Computed values

With optB86b-vdW, we obtain for BaSrCo4P8 (P4/mmm) (+2% biaxial strain in the (001) plane) a V/N of 17.3 Å³/atom.

With r2SCAN, we obtain for Au2In4Sb (I4mm) a V/N of 23.4 Å³/atom.

With r2SCAN, we obtain for B2 TaRu a V/N of 15.8 Å³/atom. Measurements on it find a volume of 16.19 Å³/atom (diffraction).

With r2SCAN, we obtain for Rh (R-3m) (at 3 GPa) a V/N of 13.7 Å³/atom. Experimentally, Rh (Fm-3m) at ambient pressure has a volume of 13.75 Å³/atom (diffraction).

Calculations on VRh (P4/mmm) with PET-OMAD-S (machine-learned potential) yield a V/N of 13.2 Å³/atom. In experiments on it, the volume is 13.58 Å³/atom (diffraction).

With r²SCAN+D3(BJ), we obtain for ordered Al0.5Ga0.5Te (Cm) (biaxially strained by +1.5% in the (001) plane) a V/N of 31.5 Å³/atom.

Calculations on MgIr2Sn2 (Pmmn) with PBEsol yield a V/N of 18.6 Å³/atom.

Calculations on TiCo6Si5 (Cmmm) (1.5 GPa) with PBEsol yield a V/N of 10.6 Å³/atom.

With PBEsol, we obtain for YRh2GaGe (P4/nmm) a V/N of 17.2 Å³/atom.

With PBEsol, we obtain for V6Ni3Pt (Amm2) a V/N of 12.3 Å³/atom.

With HSE06, we obtain for Cs2PdIClBr2 (Pm) a V/N of 44.2 Å³/atom.

With r2SCAN, we obtain for TaW4Ru4 (I4/mmm) a V/N of 15.4 Å³/atom.